First-principles data

- CoAuNi2Si4 (space group Pm): SevenNet-l3i5 (machine-learned potential) bulk modulus B 164 GPa
- ZrSnS4 (space group P2/m), uniaxial strain ε = +1% along [001]: HSE06 hybrid DFT theoretical minimum direct energy gap 1.260 eV
- PdNi (space group Pmmn), AFM, alternating (110) planes: r2SCAN meta-GGA maximum atom-resolved spin moment 0.881 μ_B
- 3C-carborundum (space group F-43m): rSCAN volume per atom 10.3 Å^3/atom; vs measured: volume 10.35 Å³/atom (diffraction)
- hexagonal La2O3 (space group P-3m1): GW (G₀W₀@PBE) theoretical band-gap energy 5.66 eV; vs measured: band gap 5.7 eV
- Na2CdSi (space group F-43m): DFT-LDA (remark: doubtful) electronic density of states near the Fermi level (within about 0.2 eV) 0.050 states/eV per atom
- Ge2VSbTe5 (space group P3m1): rev-vdW-DF2 volume per atom 27.8 Å^3/atom
- L10 TiGa: DFT (PBE) (remark: without LO-TO splitting) ω_max(Γ) 276 cm⁻¹